Simulation summary

Experimentally, PrKS2 (R-3m) has a volume of 27.77 Å³/atom (302 K, diffraction). PET-OMat-S (machine-learned potential) gives PrKS2 (R-3m) a V/N of 28.7 Å³/atom.

LDA gives PtNb (P4/nmm) a V/N of 15.8 Å³/atom.

HSE06 predicts that Cu2BaSiSe2Te2 (C2) has a V/N of 27.8 Å³/atom.

MACE-MPA-0 (machine-learned potential) predicts that PbV5 (Cmmm) has a V/N of 15.0 Å³/atom.